With HISS, we obtain for orthorhombic O4 Sc1 Ta1 [Pnc2] a computed minimum vertical band gap of 6.122 eV.
With B3LYP, we obtain for RbCdP [P63/mmc] a computed minimum vertical band gap of 1.170 eV.
With MS2, we obtain for rhombohedral ordered Sc$_{0.2}$In$_{0.6}$Ga$_{0.2}$N [R3m] (-1.5% (0001) biaxial strain) a computed minimum vertical band gap of 0.490 eV.
Calculations on hexagonal ordered NaCuSe$_{0.5}$Te$_{0.5}$ [P$\bar{6}$m2] with DFT-HSE06 yield a computed minimum vertical band gap of 0.677 eV.
With DFT (LDA), we obtain for rhombohedral I1 K1 O6 Sr2 [R$\bar{3}$] a computed minimum vertical band gap of 2.496 eV.
Calculations on Sn3SeS5 [R3] with DSH yield a computed minimum vertical band gap of 2.558 eV.
Calculations on HfSe3 [P21/m] with v2-sregTM yield a computed minimum vertical band gap of 0.793 eV.
With HISS, we obtain for Al4P2BiSb [P-4m2] a computed minimum vertical band gap of 1.250 eV.
With evGW0@r2SCAN, we obtain for triclinic Mg6 O3 S1 Se2 [P1] (pressurized to 3 GPa) a computed minimum vertical band gap of 4.813 eV.
Calculations on Fr2BaSrF6 [Fm-3m] (+1% biaxial strain in the (111) plane) with DFT-PBEsol yield a computed minimum vertical band gap of 5.446 eV.
Calculations on monoclinic S2 Te1 [C2] (+2.4% (100) biaxial strain) with evGW0@PBEsol yield a computed minimum vertical band gap of 1.809 eV.
Calculations on In3Al2P2Sb3 [R3m] with DFT-HSE06 yield a computed minimum vertical band gap of 0.292 eV.
Calculations on monoclinic Ag1 P2 [P2$_{1}$/c] (+2% (100) biaxial strain) with DSH yield a computed minimum vertical band gap of 1.419 eV.
Calculations on rhombohedral Bi1 Mg2 O6 Sb1 [R$\bar{3}$] with DFT (LDA) yield a computed minimum vertical band gap of 2.637 eV.
With MS-PBEl, we obtain for tetragonal B1 Mg3 N3 [P4/mmm] (pressurized to 12 GPa) a computed minimum vertical band gap of 0.615 eV.
Calculations on rhombohedral As2 S6 Ti1 [R3] (+0.75% (0001) biaxial strain) with r2SCANh+SOC yield a computed minimum vertical band gap of 2.252 eV.
With RS-DDH, we obtain for cubic Mg1 O2 [Pa$\bar{3}$] (-1% (001) biaxial strain) a computed minimum vertical band gap of 8.352 eV. In the lab, Mg1 O2 (Pa-3) shows an optical gap of 4.41 eV (nanostructure, UV-Vis absorption).
With DFT (LDA), we obtain for half-Heusler ZrPtSn a computed minimum vertical band gap of 1.628 eV.
Calculations on Mg2AlGa3O8 [R-3m] (+3% shear strain between [11-20] and [1-100]) with DFT-r2SCAN yield a computed minimum vertical band gap of 4.324 eV.
Calculations on LiHfIrPb [F-43m] with vdW-DF-cx yield a computed minimum vertical band gap of 0.952 eV.
Calculations on orthorhombic Ba2 Ge1 Se4 [Ama2] (-2.4% (001) biaxial strain) with HISS yield a computed minimum vertical band gap of 3.120 eV.
With MS2, we obtain for SnGe8Si3 [P3m1] (remark: doubtful: the gap is so narrow that the bands may be crossed or inverted) a computed minimum vertical band gap of 0.016 eV.
Calculations on monoclinic Al1 N3 Sc2 [C2/c] with GW (G₀W₀@HSE06) yield a computed minimum vertical band gap of 2.990 eV.
Calculations on tetragonal Ba1 Li2 O4 Si1 [I$\bar{4}$2m] with DFT-PBEsol yield a computed minimum vertical band gap of 4.749 eV.
Calculations on SnO2 [Pmn21] with AM05 (remark: doubtful: it relaxed to a cell whose proportions differ from the given one's by over 8%) yield a computed minimum vertical band gap of 0.687 eV. In experiments on SnO2 (P42/mnm), the band gap is 3.5 eV (approximate).
With DFT-HSE06, we obtain for tetragonal K2 Mg1 Pb1 Te4 [I$\bar{4}$2m] a computed minimum vertical band gap of 1.038 eV.
With r2SCAN+D4, we obtain for tetragonal ordered Mg$_{0.4}$Zn$_{0.6}$S$_{0.8}$Se$_{0.2}$ [I$\bar{4}$m2] a computed minimum vertical band gap of 3.009 eV.
With PBE0, we obtain for TeSe2 [C2/m] (-1.5% biaxial strain in the (100) plane) a computed minimum vertical band gap of 2.093 eV.
With LDA (VWN), we obtain for tetragonal I6 K2 Po1 [I4/m] a computed minimum vertical band gap of 1.822 eV.
With ωB97X, we obtain for rhombohedral ordered GeS$_{0.2}$Se$_{0.4}$Te$_{0.4}$ [R3m] (+2% (0001) biaxial strain) (remark: doubtful: the k-mesh, or the interpolation on it, may be too coarse) a computed minimum vertical band gap of 6.268 eV.
Calculations on orthorhombic ordered GaP$_{0.25}$As$_{0.5}$Sb$_{0.25}$ [Pmm2] with r2SCAN+rVV10 yield a computed minimum vertical band gap of 0.626 eV.
With PBEsol+D3(BJ), we obtain for trigonal Al1 In2 N3 [P3m1] (-3% (0001) biaxial strain) a computed minimum vertical band gap of 0.196 eV.